Simulation summary

formula & symmetry & system & method & mean atomic volume [Å^3/atom] & observed \\
\hline
La2Cu2GeGa & P-6m2 & - & PBEsol & 21.5 & - \\
Ti2O & Pnnm & - & r²SCAN+SOC & 12.0 & - \\
Rh & No. 139 & - & PBEsol & 13.8 & Rh (Fm-3m): volume 13.75 Å³/atom (diffraction) \\
RbSbO2 & C2/c & - & PBEsol & 20.6 & - \\
CdLiCsS₂ & No. 156 & - & TPSSh & 26.3 & - \\
Ga₃PAs₂ & No. 156 & +0.5% strain applied along the [0001] axis & MACE-MPA-0+D3(BJ) (machine-learned potential) & 22.0 & - \\
Al₂AgPt₂Ru & No. 115 & - & optB86b-vdW & 17.6 & - \\
BaAgGe & P4/nmm & - & HSE06 & 28.3 & - \\
hexagonal CdTe & - & -1% strain applied along the [0001] axis & CHGNet 0.3.0 (machine-learned potential) & 36.5 & unstrained CdTe (F-43m): volume 34.01 Å³/atom (diffraction) \\
SnMgO₃ & No. 11 & ε_biax = -3% in the (001) plane & HSE06+D3(BJ) & 12.8 & - \\
Zr2N & P-3m1 & - & rev-vdW-DF2 & 16.2 & - \\
Si₃CGe₂ & No. 119 & - & r²SCAN-L & 17.2 & - \\
chalcopyrite SnZnAs₂ & No. 122 & -0.8% strain applied along the [001] axis & HSE06 & 25.4 & unstrained SnZnAs2 (I-42d): volume 25.04 Å³/atom (diffraction) \\
InLaS₂ & No. 166 & - & PET-OMAD-S (machine-learned potential) & 27.1 & - \\
InBNP & No. 160 & - & HSE06 & 13.8 & - \\
PtNi5 & P-6m2 & - & PBEsol & 11.5 & - \\
herzenbergite (SnS) & - & -0.75% strain applied along the [010] axis & r2SCAN & 25.6 & unstrained SnS (Pnma): volume 24.54 Å³/atom (diffraction) \\
In₄AuCu & No. 123 & - & LDA & 21.0 & - \\
SnAg₂BeTe₄ & No. 121 & - & r2SCAN & 30.3 & - \\
Sn₂AuSb & No. 12 & - & r2SCAN & 25.8 & - \\
IrV₃Zr₂ & No. 166 & - & mBEEF & 16.2 & - \\
HfPtNiZn & F-43m & - & HSE06 & 15.2 & - \\
Al₃Rh & No. 223 & - & SevenNet-0 (machine-learned potential) & 14.9 & - \\
CaAg4Au & R3m & - & r2SCAN & 19.8 & - \\
rock-salt InSe & No. 225 & - & HSE06 & 25.1 & - \\
Ti4TaCo3 & P4/mmm & - & r2SCAN & 14.0 & - \\
InAsS & P21/m & - & HSE06 & 22.9 & - \\
Si₃C & No. 166 & - & r2SCAN & 14.8 & - \\
SnCdCu₂SeTe₃ & No. 8 & +1.5% strain applied along the [010] axis & HSE06 & 29.2 & - \\
Sn₂Co & No. 225 & - & PBEsol & 19.1 & Sn2Co (I4/mcm): volume 18.42 Å³/atom (diffraction) \\
Zn₂BeCdS₄ & No. 156 & - & LC-ωPBE & 19.1 & - \\
YCdRbCl₆ & No. 149 & - & r²SCAN-L & 31.7 & - \\